Computed values

Rb2Ti4O9 (C2/m) by r2SCAN -> V/N 13.9 Å3/atom
ilmenite cadmium metatitanate by DD-RSH-CAM with spin-orbit coupling -> calculated E_gap 5.63 eV; vs measured: CdTiO3 (R-3): band gap 4.0 eV (film, 151.04 nm, UV-Vis transmission)
Nb2WMo (Immm) by r2SCAN -> shear modulus of elasticity 76 GPa, elastic modulus (E) 206 GPa
C-type thulium pyrosilicate by HSE06 (remark: 4f moments left out) -> magnetic moment per atom 0.00 Bohr magnetons per atom
orthorhombic germanium(II) sulfide by optB88-vdW -> calculated E_gap 1.29 eV; vs measured: band gap 1.8 eV (300 K)
(100) CaBi₆O₄(PO₄)₄ surface (P1̄, no. 2) by r2SCAN -> r2SCAN-calculated energy of nondissociative adsorption of H₂ -0.07 eV
Pd4GaGe3 (Cm) by r2SCAN -> magnetic moment per atom 0.00 Bohr magnetons per atom
zinc-blende BeSe (F-43m) by HSE06 -> calculated minimum direct band gap 5.43 eV, ρ 4.28 g/cm^3, energy relative to the most stable decomposition products -939 meV per atom; vs measured: smallest direct gap 5.5 eV (zincblende, direct gap at zone centre), density 4.315 g/cm³ (sphalerite)
CuAu-I Ga₀.₅Al₀.₅As by r2SCAN -> heat of formation -0.54 eV/atom
PuPd8 (I4/mmm), (301) surface by r2SCAN -> surface energy γ 1.43 J/m2
LiNi₂O₄ (Imma, no. 74) by r²SCAN+U -> maximum local magnetic moment 0.95 μ_B, μ_0M_s 0.18 T, energy of the lowest non-ferromagnetic order relative to the ferromagnetic state 3 meV per magnetic atom
Rb₂Zn₃S₄ (Ibam, no. 72) by r2SCAN -> electron Fröhlich coupling constant α 1.55, large electron polaron binding energy 43.0 meV, mp* (large electron polaron) 0.360 m_0, clamped-ion dielectric constant ε∞ for polaron modeling 4.20, zero-frequency permittivity ε(0) used in polaron modelling 9.1, mean longitudinal optical phonon energy ħω_LO 27 meV
La₄Ga₂O₉ cuspidine by HSE06 -> calculated E_gap 5.33 eV
V₈GaC₄ (P3̄m1, no. 164) by r2SCAN -> ρ 6.05 g/cm^3, energy relative to the most stable decomposition products 43 meV per atom, crystal binding energy relative to isolated atoms 5.97 eV/atom, total density of states (TDOS) at EF 0.39 per eV per atom
LaIrAs (I4₁md, no. 109) by r2SCAN -> elongation of the Wulff shape 1.15, Wulff shape flatness 1, proportion of the equilibrium particle surface occupied by the dominant facet type 55.1 %, area-weighted mean surface energy from the Wulff construction 1.05 J/m2, formation energy of a 5 nm nanoparticle -0.982 eV/atom, sphericity of the Wulff shape 0.93
CdNi₂TeO₆ (R3, no. 146) by r2SCAN -> bulk modulus B 165 GPa